Simulation summary

At the PBEsol+SOC level, Ba$_2$CrTaO$_6$ [Fm$\bar{3}$m, cubic] (remark: not the ground state) shows a net magnetic moment μ of 0.30 Bohr magnetons per atom.

At the r2SCAN level, MgZn3Se3Te [Amm2] shows a formation energy per atom of -0.92 eV atom⁻¹.

At the PBEsol level, La3Zn2Ga [P4/mmm] (-0.75% biaxial strain in the (100) plane) (remark: without LO-TO splitting) shows a highest phonon wavenumber at q = 0 (without LO–TO splitting) of 125 cm⁻¹.

According to r²SCAN+D4, CaIn$_2$As$_2$ [R$\bar{3}$m, rhombohedral] has a V/N of 26.6 A^3/atom.

According to HSE03+SOC, Cs$_2$KRbTe$_2$ [P$\bar{4}$m2, tetragonal] has a calculated E$_g$ (direct) of 2.239 eV, a Voigt–Reuss–Hill shear modulus of 4.51 GPa, a Young's modulus (Voigt–Reuss–Hill average) of 11.95 GPa, a c$_{11}$ of 17.21 GPa, a c$_{12}$ of 9.50 GPa and a c$_{13}$ of 7.55 GPa.

At the PBEsol level, W (uniaxially strained by +1% along [111]) shows a room-temperature resistivity of 5.2 μΩ cm. In the lab, unstrained W (Im-3m) shows a resistivity of 5.49 μΩ cm (bulk).

According to PET-OMat-S (machine-learned potential), AuIrSe$_2$ [R$\bar{3}$m, rhombohedral] has a lowest ω$_{opt}$(Γ) (< 0 if imaginary) of 63.58 cm⁻¹.

According to r2SCAN, VCrNi10 [C2/m] (remark: doubtful) has a net magnetic moment μ of 0.48 Bohr magnetons per atom.

According to PET-OMAD-S (machine-learned potential), Mo$_3$GaC$_2$ [P6$_3$/mmc, hexagonal] has a c$_{44}$ of 131.3 GPa, a Hill-averaged Poisson ratio of 0.315, an isotropic aggregate V$_P$ of 6.154 km/s, a transverse elastic wave velocity in the polycrystal of 3.196 km/s and a θ$_D$ from the mean sound velocity of 464.5 K.

According to PBEsol, La$_6$SnSiC$_2$ [Fm$\bar{3}$m, cubic] has a density of states within about 0.4 eV of the Fermi energy of 0.576 states/eV per atom, a Voigt–Reuss–Hill shear modulus of 41.39 GPa, a Young's modulus (Voigt–Reuss–Hill average) of 102.8 GPa, a c$_{11}$ of 137.5 GPa, a c$_{12}$ of 30.65 GPa and a c$_{44}$ of 34.85 GPa.

At the GLLB-SC level, MgHgS$_2$ [Pmc2$_1$, orthorhombic] shows a conduction-band effective mass of 0.23 m_e.

At the r2SCAN level, Y$_4$MgZn [P4/mmm, tetragonal] shows a D$_{calc}$ of 4.385 g/cm^3, a mean nearest-neighbor separation of 3.183 Å, a cell parameter a of 3.643 Å, a c-axis length of 12.71 Å and a mean bond length between the Mg site and its 8 nearest neighbours of 3.273 Å.

At the LDA level, tetradymite-type Hf2PTe2 [R-3m] shows a formation energy per atom of -1.08 eV atom⁻¹.

According to HSE06, Co2Ga3 [P-3m1] has a V/N of 13.3 A^3/atom.

According to r²SCAN+rVV10, Bi$_2$ScInO [P4/mmm, tetragonal] has a calculated band-gap energy of 0.00 eV.

According to r2SCAN, CaLu2O4 [Fd-3m] has a conduction-band effective mass of 0.41 m_e.

According to r²SCAN+rVV10, Ni$_2$CuAl$_2$ [P3m1, trigonal] has a formation energy per atom of -0.35 eV atom⁻¹.

At the WC level, BiSc₂NaO₆ [R3] shows a conduction-band effective mass of 0.66 m_e.

According to PBE0, stannite Cu$_2$CdGeS$_4$ has a calculated band-gap energy of 2.29 eV. Measurements on Cu2CdGeS4 (orthorhombic wurtzite-like, Pmn21) find a band gap of 2.05 eV (quoted from earlier experiment).

At the optB88-vdW level, Ti6CuSn2 [P-62m] (remark: doubtful: it includes the strain energy of another functional's geometry) shows a formation energy per atom of -0.12 eV atom⁻¹.

According to rVV10, Hg$_2$TeSe [Pmn2$_1$, orthorhombic] has an ω$_{max}$(Γ) of the simulation cell of 157.5 cm⁻¹ and a mixing energy relative to HgSe and HgTe in the Pnma structure of 8.188 meV/atom.

According to SOGGA, HgP$_2$ [I4$_1$22, tetragonal] has a formation energy per atom of 0.02 eV atom⁻¹.

At the SOGGA level, Sr2H3Br [P-3m1] shows a conduction-band effective mass of 0.48 m_e.

According to HSE06+D3(BJ), Sb2Se3 [P-1] has a calculated band-gap energy of 1.60 eV. In the lab, Sb2Se3 (orthorhombic, Pnma) shows a band gap of 1.2 eV.